| compound | case | functional | atomic volume [Å^3/atom] | expt. |
|---|---|---|---|---|
| c-BN | (001) plane strained biaxially by +2% | GFN1-xTB (tight binding) | 6.1 | unstrained BN (F-43m): volume 5.91 Å³/atom (diffraction) |